Formula & Space group & Case & Theory & Remark & Result & lab value \\
\hline
Ba2NiCu3Si2 & P3m1 & - & GGA-PBEsol & - & ΔE_f -0.33 eV per atom & - \\
monoclinic BaSiSb₂O₈ & C2/m, monoclinic & - & SevenNet-0 (machine-learned potential) & without LO-TO splitting & highest-frequency Γ mode without LO–TO splitting 827 cm^-1 & - \\
monoclinic Bi₄Sc₄Se₈TeS₃ & Pm, monoclinic & - & HSE06+D3(BJ) & - & theoretical energy band gap 1.40 eV & - \\
HfTiZr4In4 & P4/m & - & r²SCAN & doubtful & magnetization M 0.40 Bohr magnetons per atom & - \\
rhombohedral LaYScAlO₆ & R3, rhombohedral & [112̄0] axis strained uniaxially by -1% & r²SCAN & - & c lattice constant 13.66 angstrom; crystal density 5.315 g/cm³; mean nearest-neighbor separation 2.017 angstrom; min. La–1NN distance 2.302 angstrom; maximum distance from La to its first-shell neighbors 2.316 angstrom; average strain perpendicular to the loading direction 0.301 % & - \\
rhombohedral AlNiO₃ & R3c, rhombohedral & - & HSE12s & - & magnetization M 0.20 Bohr magnetons per atom & - \\
monoclinic Na₄Ba₂SrCaBi₄ & C2/m, monoclinic & - & DD-RSH-CAM & - & theoretical energy band gap 0.46 eV & - \\
monoclinic In₂Al₂Ga₂Te₅Se & Cm, monoclinic & [010] axis strained uniaxially by +3% & HSE06+D3 & - & maximum distance from Ga to its first-shell neighbors 2.710 angstrom; average strain perpendicular to the loading direction -0.889 % & - \\
Zr2PdS6 & P-1 & - & HSE06+D3 & - & crystal density 4.218 g/cm³; mean nearest-neighbor separation 2.317 angstrom; cell parameter a 3.448 angstrom; lattice constant b 5.968 angstrom; c lattice constant 9.920 angstrom; ⟨d_NN⟩ (Zr site, 7-fold coordination) 2.619 angstrom & - \\
rhombohedral RbInBiH & R3m, rhombohedral & - & HSE12s & - & theoretical energy band gap 0.44 eV & - \\
C32H22CuN8O4S4 & P1 & at 2 GPa & PBEsol+D3(BJ) & - & maximum local spin moment 0.315 Bohr magnetons & - \\
Rb2InBiI6 & Fm-3m & - & GGA-PBEsol & - & ΔE_f -1.04 eV per atom & - \\
tetragonal TiTaNiSi₅ & P4/mmm, tetragonal & - & r²SCAN & - & ΔE_f -0.09 eV per atom & - \\
cubic Zr₂Pt₆B & Fm3̄m, cubic & - & GAM & - & cell volume per atom 15.9 A^3/atom & - \\
monoclinic Rb₆GaBAs₄ & C2, monoclinic & in the Cs₆GaBAs₄ lattice & GGA-PBEsol & - & effective mass of electrons 0.31 m0 & - \\
calcite-type InBO₃ & R3̄c, rhombohedral & [11̄00] axis strained uniaxially by +1% & r²SCAN & - & theoretical energy band gap 3.53 eV & unstrained InBO3 (R-3c): band gap = 5.4 eV (powder) \\